crystal	symmetry	theory	volume per atom [Å³/atom]	experimental value
V$_3$BiSr$_4$Rb$_4$O$_{16}$	P$\bar{1}$	r2SCAN	16.7	-
Ca$_2$PtO$_2$H$_2$S$_2$	C2/m	r2SCAN	17.6	-
Al$_7$Zn$_2$Na$_2$P$_9$	P3m1	r2SCAN+rVV10	20.0	-
Li$_2$O	P4$_2$/mnm	r2SCAN	9.3	Li2O (Fm-3m): volume = 8.22 Å³/atom (diffraction)
Al$_2$CaSiN$_4$	P2$_1$	r2SCAN	11.5	-
Ni3TeO6	R3	r2SCAN+U	10.4	volume = 10.37 Å³/atom (292 K, diffraction)
RbZr2NiIr3PdAl2As2	P3m1	r2SCAN	18.6	-
LiAl3SiB2O10	P21	r2SCAN	7.9	-
W$_3$In$_2$N$_6$	P6$_3$22	r2SCAN	11.4	-
Ta$_{21}$Se$_4$S$_5$	C2/m	r2SCAN+rVV10	17.7	-
WTeS	Cm	r2SCAN+rVV10	22.3	-
Ti$_5$N$_6$	P3	r2SCAN	10.2	-
Au$_2$Mo$_3$Si$_6$	Immm	r2SCAN	14.7	-
Tl2NbV5O16	P21/m	r2SCAN	15.1	-
Tl$_2$TiHf	I4/mmm	r2SCAN	21.0	-
Sn$_2$RaO$_5$	Cmce	HSE06	15.0	-